Simulation summary

formula; space group; system; theory; remark; result; experimental value
Sr2Pt2Al3; C2/m; (100) facet, 4.9 Å film; DFT-r2SCAN; -; "average nearest-neighbor distance 2.586 Å; slab thickness between the outermost nuclei 3.619 Å; closest atom–atom distance 2.477 Å"; -
PtSbSe; P2_13; (001) facet, 9.5 Å film; DFT-r2SCAN; doubtful: it includes the strain energy of another functional's geometry; γ_surf 0.41 J/m²; -
Pm2O3; P-3m1; neutral Li interstitial, 30-atom cell, Pm-rich; DFT-r2SCAN; -; E_f 1.97 eV; -
YZrP2; R-3m; (11-20) facet, 13.3 Å film; DFT (LDA); -; work function φ 3.90 eV; -
BaNi3; P6_3/mmc; substitutional lanthanum impurity at the barium site, 1 in 8; DFT-HSE06; -; density of states within about 0.4 eV of the Fermi energy 0.535 states/eV per atom; -
Yb2SnGe2; P4/mbm; -; DFT-r2SCAN; doubtful: two programs disagree under PBEsol; c lattice constant 4.281 Å; a = 7.403, c = 4.353 Å (single crystal, single-crystal XRD)
La2YSc; R3m; (11-20) facet, 7.0 Å film; DFT-HSE06; -; work function φ 2.84 eV; -
YSc2Pd4Zn; R-3m; (11-20) facet, 9.1 Å film; HISS; -; calculated energy band gap 0.00 eV; -
BaAg2InSe4; I-42m; (100) facet, 3.6 Å film; DFT-PBEsol; -; density of states within about 0.2 eV of the Fermi energy 1.328 states/eV per atom; -
IrPdSi2; Pmc2_1; (010) facet, 12.1 Å film; r²SCAN+SOC; -; density of states within about 0.2 eV of the Fermi energy 0.203 states/eV per atom; -
BSe; R3m; two-dimensional structure, 4 layers; HISS; -; VBM depth below vacuum 6.13 eV; -
CaLa3Se4; Cmmm; neutral selenium vacancy (next to 1 Ca and 5 La), 32-atom cell, from the pure elements; DFT-r2SCAN; -; E_f 4.99 eV; -